DFT results

[DFT-r2SCAN] Li3Co3Ga4 [P-3]: rigidity modulus = 32 GPa, Young's modulus = 77 GPa
[DFT-r2SCAN] CaSc2Ni [Pnma]: mean atomic volume = 23.6 Å^3/atom
[r²SCAN+U] Cs4BiCu6SbF22 [Cm]: spin-spiral stabilization energy relative to the most stable collinear configuration = 1.5 meV per magnetic atom, deviation from collinearity of the nearest mutually rotated spins in the spin spiral = 76 degrees
[DFT-HSE06] Mg5NiPdO8 [Immm]: largest local moment = 1.68 μB, spontaneous magnetization = 0.00 T, energy change from FM to the most stable non-FM ordering = -43.5 meV per magnetic atom
[r²SCAN+rVV10] NbNi3Se5 [C2/m]: largest local moment = 1.03 μB, spontaneous magnetization = 0.02 T, abs((N_↑ − N_↓)/(N_↑ + N_↓)) at EF = 29 %
[r²SCAN+U] LaMnAlO4 [P3] (remark: the magnetic order is undecided): largest local moment = 4.18 μB, spontaneous magnetization = 0.08 T, energy change from FM to the most stable non-FM ordering = -78 meV per magnetic atom
[r²SCAN+rVV10] CoC [Fm-3m]: net magnetic moment μ = 0.22 μB per atom
[DFT-r2SCAN] LiMn2SbN [P4/mmm]: formation energy = -0.51 eV per atom
[r²SCAN+rVV10] HfZrSe2 [Pmma]: incompressibility = 125 GPa
[DFT-r2SCAN] Mg2PN3 [Cmc21]: D_calc = 3.12 g/cc, decomposition energy (negative if stable) = -244 meV/atom, energy of cohesion = 4.65 eV per atom
[DFT-HSE06] CaHg3As6O18Br2 [P1]: theoretical Eg = 2.84 eV
[DFT-r2SCAN] Sc2Se3 [R-3c]: net magnetic moment μ = 0.00 μB per atom
[r²SCAN+U] Mn5SiO12 [Cmmm], (100) slab: VBM depth below vacuum = 7.69 eV
[r²SCAN+rVV10] Ru2VO7 [P2/c]: D_calc = 5.89 g/cc, decomposition energy (negative if stable) = 11 meV/atom
[DFT-r2SCAN] Mn2P [Fm-3m]: mean atomic volume = 14.3 Å^3/atom; vs experimental value: Mn2P (P-62m): volume = 12.26 Å³/atom (diffraction)
[DFT-r2SCAN] CaNi5 [P6/mmm]: largest local moment = 0.62 μB, spontaneous magnetization = 0.38 T, abs((N_↑ − N_↓)/(N_↑ + N_↓)) at EF = 69 %, energy change from FM to the most stable non-FM ordering = 30 meV per magnetic atom
[DFT-r2SCAN] Ti3WN6 [P2/m]: net magnetic moment μ = 0.00 μB per atom
[DFT-r2SCAN] SrMo2O5 [Pmma]: D_calc = 6.33 g/cc, decomposition energy (negative if stable) = 80 meV/atom, energy of cohesion = 5.83 eV per atom, total DOS at the Fermi energy = 0.16 per eV per atom
[r²SCAN+U] LaMnRhO4 [P4/nmm] (remark: the magnetic order is undecided): largest local moment = 3.71 μB, spontaneous magnetization = 0.58 T, abs((N_↑ − N_↓)/(N_↑ + N_↓)) at EF = 71 %, energy change from FM to the most stable non-FM ordering = 0.0 meV per magnetic atom
[r²SCAN+U, by a search for non-collinear orders] KFePdF6 [I4/mmm]: net moment μ_net with unconstrained spin directions = 0.00 μB per formula unit
[r²SCAN+U] AlV2O4 [I41/amd]: mean atomic volume = 10.1 Å^3/atom; vs experimental value: AlV2O4 (Fd-3m): volume = 9.82 Å³/atom (diffraction)
[DFT-r2SCAN] CoNb8N9 [P-6m2] (remark: the magnetic order is undecided): largest local moment = 1.85 μB, spontaneous magnetization = 0.00 T, abs((N_↑ − N_↓)/(N_↑ + N_↓)) at EF = 0.00 %, energy change from FM to the most stable non-FM ordering = -2.6 meV per magnetic atom
[r²SCAN+U] BaCoPtO4 [Pmc21]: formation energy = -1.55 eV per atom
[r²SCAN+rVV10] GeV2S7 [P1]: mean atomic volume = 20.5 Å^3/atom